Simulation summary

- tetragonal CsReO4 in I41/amd, under 4 GPa pressure: DFT-PBEsol (remark: doubtful) mean nearest-neighbor separation 1.920 Å
- C22H24S2 in P-1, under 0.5 GPa pressure: HSE06+D3 V/N 9.0 Å³ per atom [measured: C22H24S2 (P-1) at ambient pressure: volume = 9.79 Å³/atom (300 K, diffraction)]
- Zr12Al5GaN6 in P-62m: DFT-PBEsol electronic DOS in a window of about ±0.4 eV centered on the Fermi energy 0.374 states/eV per atom
- In7P5Sb2 in R3m: SevenNet-0 (machine-learned potential) bulk modulus K 44 GPa
- Sc3Ti3FeBiSb in P-62m: DFT-PBEsol V/N 19.7 Å³ per atom
- Hf5TaC6 in C2/m: DFT-PBEsol calculated band gap E_g 0.00 eV
- FeCoPd6 in P4/mmm, (001) plane strained biaxially by -2.25%, remaining dimensions unchanged: MS-B86bl electronic DOS in a window of about ±0.2 eV centered on the Fermi energy 0.760 states/eV per atom, spin polarization near the Fermi level -31.41 %, maximum site-projected spin moment 3.338 μB
- Cu2ZnGeS4 in Ama2: AM05 electronic DOS in a window of about ±0.4 eV centered on the Fermi energy 0.310 states/eV per atom
- Pb3ZrTiSnO9 in Cm, -1% biaxial strain in the (010) plane: PET-OMAD-S (machine-learned potential) energy relative to the unstrained structure 1.706 meV atom⁻¹, mean in-plane stress σ_∥ (positive = tensile) -2.063 GPa
- tetragonal BiFeO3, under uniaxial strain of +2.4% in the [110] direction: B3PW91 maximum site-projected spin moment 4.029 μB [measured: unstrained BiFeO3 (rhombohedrally distorted perovskite, R3c): ordered moment = 4.11 μB (single crystal, for Fe)]
- GeBiTe3 in R-3, at the lattice parameters of GeSbTe3: rev-vdW-DF2 mean nearest-neighbor separation 2.692 Å, mean bond length between the Bi site and its 6 nearest neighbours 3.168 Å
- InGa2N2Sb in P3m1: r2SCAN+rVV10 (remark: doubtful: two programs disagree under rev-vdW-DF2) lattice constant c 11.73 Å
- Ti2SnN in P63/mmc: SCAN electronic DOS in a window of about ±0.2 eV centered on the Fermi energy 0.726 states/eV per atom
- Ag2Sn in Cmcm: DFT (LDA) V/N 18.6 Å³ per atom
- In3GaAs3Bi in Cm: PET-MAD-S 1.6+D3(BJ) (machine-learned potential) modulus of rigidity (Hill average) 24.05 GPa, Young's modulus (Voigt–Reuss–Hill average) 62.42 GPa, Poisson's ratio from the Hill-averaged bulk and shear moduli 0.297, polycrystalline longitudinal sound velocity 3.694 km s⁻¹, v_t (polycrystal) 1.983 km s⁻¹, elastic Debye temperature θ_D 215.2 K
- Ca2WInO6 in Fm-3m: DFT-r2SCAN V/N 13.1 Å³ per atom